Simulation summary

vdW-DF2 gives lanthanum hexaboride (LaB6) in Pm-3m an isotropic shear modulus of 126 GPa, an isotropic Young's modulus of 301 GPa, an isotropic Poisson's ratio of 0.196, an elastic constant C11 of 437 GPa, an elastic constant C12 of 28.6 GPa and an elastic constant C13 of 28.6 GPa. Experiment gives it a Young's modulus of 402 GPa, a Poisson's ratio of 0.2, a C11 of 453.3 GPa (single crystal, 300 K, sound velocity) and a C12 of 18.2 GPa (single crystal, 300 K, sound velocity).

BEEF-vdW predicts that hP12-tungsten diboride in P63/mmc has an isotropic shear modulus of 224 GPa, an isotropic Young's modulus of 545 GPa, an isotropic Poisson's ratio of 0.218, an elastic constant C11 of 596 GPa, an elastic constant C12 of 146 GPa and an elastic constant C13 of 188 GPa.

PBE0 gives calcium dihydroxide (Ca(OH)2) in P-3m1 an isotropic shear modulus of 19.1 GPa, an isotropic Young's modulus of 46.8 GPa, an isotropic Poisson's ratio of 0.228, an elastic constant C11 of 103 GPa, an elastic constant C12 of 31.2 GPa and an elastic constant C13 of 5.4 GPa. Measurements on it find a shear modulus of 20.9 GPa (single crystal, Brillouin scattering), a Young's modulus of 52.2 GPa (single crystal, Brillouin scattering), a Poisson's ratio of 0.225 (portlandite, polycrystal average from single-crystal elastic constants, Brillouin spectroscopy), a C11 of 99.28 GPa (portlandite), a C12 of 32 GPa (portlandite, single crystal, Brillouin spectroscopy) and a C13 of 8.4 GPa (portlandite, single crystal, Brillouin spectroscopy).

vdW-DF-cx gives calcium gadolinium oxoborate (Ca4GdO(BO3)3) in Cm an isotropic shear modulus of 40.6 GPa, an isotropic Young's modulus of 108 GPa, an isotropic Poisson's ratio of 0.327, an elastic constant C11 of 167 GPa, an elastic constant C12 of 66.6 GPa and an elastic constant C13 of 83.2 GPa.

PBE0 gives aluminium antimonide (AlSb) an isotropic shear modulus of 33.3 GPa, an isotropic Young's modulus of 83.6 GPa, an isotropic Poisson's ratio of 0.255, an elastic constant C11 of 88.1 GPa, an elastic constant C12 of 41.2 GPa and an elastic constant C13 of 41.2 GPa. In experiments on it, the shear modulus is 31.9 GPa, the Young's modulus is 83 GPa (polycrystal, 298 K), the Poisson's ratio is 0.26 (polycrystal, 298 K), the C11 is 89.4 GPa (ZnS type, single crystal, adiabatic) and the C12 is 44.27 GPa (single crystal, 300 K).

optB88-vdW predicts that orthorhombic indium orthovanadate has an isotropic shear modulus of 41.3 GPa, an isotropic Young's modulus of 106 GPa, an isotropic Poisson's ratio of 0.280, an elastic constant C11 of 198 GPa, an elastic constant C12 of 63.0 GPa and an elastic constant C13 of 71.2 GPa.

HSEsol gives hexagonal tungsten monocarbide an isotropic shear modulus of 329 GPa, an isotropic Young's modulus of 790 GPa, an isotropic Poisson's ratio of 0.202, an elastic constant C11 of 806 GPa, an elastic constant C12 of 267 GPa and an elastic constant C13 of 187 GPa. Measurements on WC (P-6m2) find a shear modulus of 270 GPa (ceramic, typical value), a Young's modulus of 710 GPa, a Poisson's ratio of 0.22 (hexagonal), a C11 of 720 GPa (single crystal), a C12 of 254 GPa (single crystal) and a C13 of 267 GPa (single crystal).

HSE06+D3 gives ytterbium dititanate (Yb2Ti2O7) in Fd-3m an isotropic shear modulus of 120 GPa, an isotropic Young's modulus of 305 GPa, an isotropic Poisson's ratio of 0.270, an elastic constant C11 of 396 GPa, an elastic constant C12 of 133 GPa and an elastic constant C13 of 133 GPa.

vdW-DF3-opt2 gives Mg7Si4O14(OH)2 in C2 an isotropic shear modulus of 90.9 GPa, an isotropic Young's modulus of 224 GPa and an isotropic Poisson's ratio of 0.233.

MS2 gives antifluorite Be2B in Fm-3m an isotropic shear modulus of 103 GPa, an isotropic Young's modulus of 251 GPa, an isotropic Poisson's ratio of 0.225, an elastic constant C11 of 245 GPa, an elastic constant C12 of 106 GPa and an elastic constant C13 of 106 GPa. In the lab, it shows a shear modulus of 123 GPa (ceramic, ultrasonic velocity).

DFT (LDA) predicts that CdSb in Pbca has an isotropic shear modulus of 21.6 GPa, an isotropic Young's modulus of 57.1 GPa, an isotropic Poisson's ratio of 0.321, an elastic constant C11 of 79.1 GPa, an elastic constant C12 of 40.2 GPa and an elastic constant C13 of 34.7 GPa.

revPBE gives uranous oxide (UO2) in Fm-3m an isotropic shear modulus of 81.7 GPa, an isotropic Young's modulus of 214 GPa, an isotropic Poisson's ratio of 0.310, an elastic constant C11 of 358 GPa, an elastic constant C12 of 104 GPa and an elastic constant C13 of 104 GPa. Experimentally, UO2 (Fm-3m) has a shear modulus of 87 GPa (cubic, 293 K, polycrystal average from single-crystal data), a Young's modulus of 183 GPa (ceramic, 297 K, sintered), a Poisson's ratio of 0.302 (fluorite, 298 K, sample density 10.37 g/cm3), a C11 of 396 GPa (fluorite, single crystal) and a C12 of 121 GPa (cubic, single crystal, 298 K).